{"formula": "NbSn₃S₅Se₃", "sg": "Cm", "xc": "r²SCAN", "volume per atom [Å3/atom]": 24.8}
{"formula": "TiNi₃", "sg": "Pmmn", "xc": "LDA", "volume per atom [Å3/atom]": 11.0, "experiment": "TiNi3 (P63/mmc): volume 11.67 Å³/atom (diffraction)"}
{"formula": "Na2TeO4", "sg": "Cmcm", "xc": "MACE-MPA-0 (machine-learned potential)", "remark": "without LO-TO splitting", "highest optical phonon frequency at Γ [cm⁻¹]": 772}
{"formula": "Sc₃CrN₄", "sg": "P2/c", "xc": "PET-OMat-S (machine-learned potential)", "remark": "not the ground state", "formation energy per atom [eV/atom]": -1.60}
{"formula": "PbBiPO₆", "sg": "P312", "case": "on the lattice of BaBiPO6", "xc": "PBEsol", "Hill shear modulus [GPa]": 30.59, "E_Hill [GPa]": 81.38, "elastic tensor component C11 [GPa]": 181.5, "elastic tensor component C12 [GPa]": 110.7, "elastic tensor component C13 [GPa]": 29.66}
{"formula": "Mg₃CdHf₄Co₆", "sg": "Pm", "xc": "r²SCAN", "mass per unit volume [g/cc]": 9.289, "⟨dNN⟩ [angstrom]": 2.598, "lattice parameter a [angstrom]": 7.329, "unit-cell edge length b [angstrom]": 4.336, "c [angstrom]": 7.502, "conventional unit cell angle β [degrees]": 110.0}
{"formula": "antiperovskite Ca3SnO", "sg": "Pm-3m", "case": "at 2 GPa", "xc": "r2SCAN50", "volume per atom [Å3/atom]": 21.6, "experiment": "Ca3SnO (Pm-3m) at ambient pressure: volume 22.59 Å³/atom (diffraction)"}
{"formula": "Ga₃AlO₆", "sg": "Cmc2₁", "xc": "M06-SX", "calculated min. direct gap [eV]": 4.454, "experiment": "Al0.5Ga1.5O3 (alloy, monoclinic beta, C2/m): band gap 5.15 eV (film, XPS energy loss onset)"}
{"formula": "La₂PdCuO₆", "sg": "R-3", "case": "+2% biaxial strain in the (0001) plane", "xc": "r²SCAN", "near-Fermi-level density of states (DOS, window half-width ≈ 0.2 eV) [states/eV per atom]": 0.437, "strain energy per atom [meV per atom]": 8.163, "average in-plane stress (tensile positive) [GPa]": 5.395}
{"formula": "Rb₂Ge₂Se₅", "sg": "P2₁/c", "case": "on the lattice of K2Ge2Se5", "xc": "r2SCAN+rVV10", "remark": "doubtful", "effective mass of electrons [m₀]": 0.45}
{"formula": "Tl2TaSBr5", "sg": "I4mm", "xc": "PBEsol", "formation energy per atom [eV/atom]": -0.97}
{"formula": "Mg₂CdY₃Cu₃", "sg": "Amm2", "case": "-0.75% biaxial strain in the (001) plane", "xc": "PBEsol", "volume per atom [Å3/atom]": 20.2}
{"formula": "rock-salt cadmium oxide", "case": "-2% biaxial strain in the (001) plane", "xc": "revTPSS", "near-Fermi-level density of states (DOS, window half-width ≈ 0.2 eV) [states/eV per atom]": 0.141, "strain energy per atom [meV per atom]": 8.540, "average in-plane stress (tensile positive) [GPa]": -5.381}
{"formula": "CoGaAl₂", "sg": "Cmcm", "case": "-3% biaxial strain in the (010) plane, other dimensions held", "xc": "HSE06", "calculated band-gap energy [eV]": 0.00}
{"formula": "FeGaI₆", "sg": "Cm", "case": "at 0.5 GPa", "xc": "HSE06+D3", "magnetization M [Bohr magnetons per atom]": 0.62}
{"formula": "MgNb₂B₆", "sg": "P6/mmm", "xc": "r²SCAN", "volume per atom [Å3/atom]": 9.2}